DFT results

Within r²SCAN, SnCdLi2S4 in I-42m, no. 121 ((001) in-plane biaxial strain of +1.5%) is found to have an atomic volume of 22.9 Å3/atom. Measurements on unstrained SnCdLi2S4 (Pmn21) find a volume of 22.48 Å³/atom (296 K, diffraction). Within PET-MAD-S 1.6 (machine-learned potential), Ir4YSc in F-43m, no. 216 is found to have an atomic volume of 17.3 Å3/atom. Within r²SCAN, CdSiF6 in R-3, no. 148 ((10-10) in-plane biaxial strain of -1%) is found to have an atomic volume of 12.1 Å3/atom. Within r²SCAN, InB4NAs4 in R3m, no. 160 is found to have an atomic volume of 14.2 Å3/atom. Within r²SCAN, ordered ZnS0.25Te0.75 in Amm2, no. 38 is found to have an atomic volume of 26.2 Å3/atom. Within r²SCAN, Zn2IrCd in I-4m2, no. 119 is found to have an atomic volume of 15.1 Å3/atom. Within rev-vdW-DF2, Si2Br in R-3m, no. 166 is found to have an atomic volume of 24.7 Å3/atom. Cd5MgS4Te2 in Cm, no. 8 was studied in HSE06, where its atomic volume equals 28.1 Å3/atom.